Calculated properties

Q: What does DFT (PBEsol) give for Si3As3N [P63/m, #176] (+1.5% isotropic strain within the (0001) plane) (remark: doubtful: the gap is so narrow that the bands may be inverted)?
A: The electron effective mass is 0.36 m₀.

Task: estimate the DFT (PBE) result for the indium gallium aluminum nitride In2GaAlN4 [Cm, #8] (uniaxial strain ∥ [100]: +2%, transverse dimensions constant).
Answer: calculated lowest direct band-gap energy E_dir 0.610 eV

Task: estimate the PET-OMAD-S (machine-learned potential) result for the Li-Pt-In compound LiPtIn2 [Fm-3m, #225].
Answer: V/N 17.3 Å³/atom

Q: What does DFT (PBE) give for β-MnO2 [P42/mnm, #136] (remark: not the ground state)?
A: The net magnetic moment μ is 1.00 μB/atom.

Q: What does DFT (PBE) give for CuZnO2 [P3m1]?
A: The net magnetic moment μ is 0.16 μB/atom.

Task: estimate the HSE06@PBE result for the tin sulfide SnS2 [Fd-3m, #227] (+2.25% isotropic strain within the (001) plane).
Answer: calculated lowest direct band-gap energy E_dir 1.939 eV
In the lab, unstrained SnS2 (CdI2 type (C6), P-3m1) shows a smallest direct gap of 2.88 eV (direct transition, optical absorption).

Q: What does DFT-LDA give for the lanthanum thorium ruthenium boride LaThRu6B4 [P6/mmm, #191] (-1% isotropic strain within the (10-10) plane)?
A: The calculated band gap E_g is 0.00 eV.

Task: estimate the DFT (PBE) result for the Rh-Cu-In compound Rh3Cu3In2 [R-3m, #166].
Answer: V/N 15.2 Å³/atom

Q: What does r2SCAN meta-GGA give for B1 CsI (-3% isotropic strain within the (001) plane)?
A: The V/N is 55.9 Å³/atom.
In experiments on unstrained CsI (Pm-3m), the volume is 47.62 Å³/atom (diffraction).

Q: What does MACE-MPA-0 (machine-learned potential) give for 2H delafossite CuInO2 (-3.6% isotropic strain within the (0001) plane)?
A: The lowest optical phonon frequency at Γ (imaginary shown as negative) is 37.88 cm⁻¹.

Task: estimate the rev-vdW-DF2 result for a sheet of Ge2SSe (+4% uniaxial strain along a shortest lattice vector, other dimensions held).
Answer: ionization potential (IP) 4.95 eV

Q: What does DFT (PBE) give for InAlN2 [R3m] (+0.8% uniaxial strain along [0001])?
A: The orientationally averaged effective hole mass (harmonic average) is 0.278 m₀, the strain energy E_s is 0.741 meV/atom and the uniaxial stress σ (positive in tension) is 2.341 GPa.

Q: What does PBE+D3 give for SrCd2Si2 [P-3m1]?
A: The calculated band gap E_g is 0.00 eV.

Q: What does DFT (PBE) give for zinc-blende SiGe (ε_biax = +1.6% in the (110) plane, all other strains zero) (remark: without LO-TO splitting)?
A: The top zone-centre optical mode is 388 cm⁻¹.
Measurements on Si0.5Ge0.5 (diamond-type random alloy, Fd-3m) find a highest zone-centre phonon of 490 cm⁻¹ (film, 300 K, Raman scattering).

Task: estimate the r²SCANh result for vacancy-ordered double perovskite Cs2SnCl6 (+1.2% isotropic strain within the (001) plane).
Answer: calculated lowest direct band-gap energy E_dir 3.962 eV
In experiments on unstrained Cs2SnCl6 (Fm-3m), the optical gap is 4.89 eV (powder, diffuse reflectance).

Q: What does DFT (PBE) give for AgCuCl2 [P3m1] (+1.2% biaxial strain in the (0001) plane)?
A: The V/N is 23.6 Å³/atom.

Q: What does r2SCAN meta-GGA give for the scandium bismuth iron oxide ScBiFe2O6 [R3, #146] (treated as non-magnetic)?
A: The DOS within ~0.2 eV of E_F is 0.710 states/eV per atom.

Task: estimate the DFT (PBE) result for Sn3Si5 [R3m].
Answer: lattice constant a 4.186 Å, c-axis lattice parameter 41.05 Å, volumetric mass density 3.972 g/cm^3 and average nearest-neighbor distance 2.476 Å

Task: estimate the RPBE result for the indium gallium aluminum oxide InGa2AlO6 [Cm, #8].
Answer: electron effective mass 0.25 m₀

Task: estimate the DFT (PBEsol) result for the titanium chromium cobalt antimonide TiCrCo2Sb2 [R3m, #160] (under uniaxial strain of +1% in the [11-20] direction).
Answer: net magnetic moment μ 0.33 μB/atom

Task: estimate the PBE+D3(BJ) result for the Au-Ag-Bi compound Au2AgBi [P-6m2, #187] (using the Au2AgSn cell parameters).
Answer: calculated band gap E_g 0.00 eV

Q: What does GLLB-SC give for O3-NaCoO2 [R-3m] (-3% uniaxial strain along [0001])?
A: The calculated lowest direct band-gap energy E_dir is 2.549 eV.

Q: What does DFT (PBEsol) give for B2 NiAl [Pm-3m]?
A: The DOS within ~0.2 eV of E_F is 0.414 states/eV per atom, the average Fermi velocity is 7.333 10⁵ m/s, the shear modulus (VRH average) is 78.04 GPa, the E_Hill is 203.7 GPa, the elastic stiffness constant C11 is 223.0 GPa and the elastic stiffness constant C12 is 150.1 GPa.
In the lab, it shows a shear modulus of 76 GPa, a Young's modulus of 206 GPa (B2), a C11 of 211.5 GPa (B2) and a C12 of 143 GPa (B2, single crystal, 298 K).

Q: What does PBEsol+D3(BJ) give for GeSi2O6 [C222] (+1.6% biaxial strain in the (010) plane) (remark: doubtful)?
A: The orientationally averaged effective hole mass (harmonic average) is 3.810 m₀.

Task: estimate the WC result for α-MoSi2 [I4/mmm, #139].
Answer: DOS within ~0.2 eV of E_F 0.087 states/eV per atom, shear modulus (VRH average) 186.2 GPa, E_Hill 431.4 GPa, total-energy difference E − E_P6222 -27.19 meV/atom, Voigt-Reuss-Hill Poisson ratio ν_VRH 0.159 and longitudinal wave velocity of the polycrystalline aggregate 8.560 km/s
In the lab, MoSi2 (I4/mmm) shows a shear modulus of 162.9 GPa (tetragonal, 298 K, sample density 5.966 g/cm3, about 95% dense), a Young's modulus of 405 GPa (ceramic, sintered, approximately 5% porosity) and a Poisson's ratio of 0.165 (tetragonal).

Q: What does GLLB-SC give for Ge4SSe3 [Pm, #6]?
A: The calculated lowest direct band-gap energy E_dir is 1.640 eV.

Task: estimate the DFT (PBE) result for the hafnium tungsten oxide Hf3WO8 [Cmmm, #65] (-0.5% isotropic strain within the (001) plane).
Answer: V/N 12.4 Å³/atom

Q: What does DFT (PBE) give for Ca2TiSnO6 [Pmm2] (remark: doubtful)?
A: The electron effective mass is 1.31 m₀.

Q: What does PET-OMat-S (machine-learned potential) give for the Dy-Hf-Zr compound DyHf2Zr [Pmm2, #25]?
A: The lowest optical phonon frequency at Γ (imaginary shown as negative) is 75.07 cm⁻¹.

Q: What does r2SCAN meta-GGA give for the Th-Sn-Bi compound Th2Sn3Bi3 [R-3m, #166] (under uniaxial strain of -3% in the [0001] direction)?
A: The strain averaged over the two transverse directions is 1.032 %.

Q: What does PET-OMat-S (machine-learned potential) give for BAlAsBi [R3m]?
A: The ΔH_f is 0.19 eV atom⁻¹.

Task: estimate the DFT (PBEsol) result for α-Hf.
Answer: lowest optical phonon frequency at Γ (imaginary shown as negative) 79.82 cm⁻¹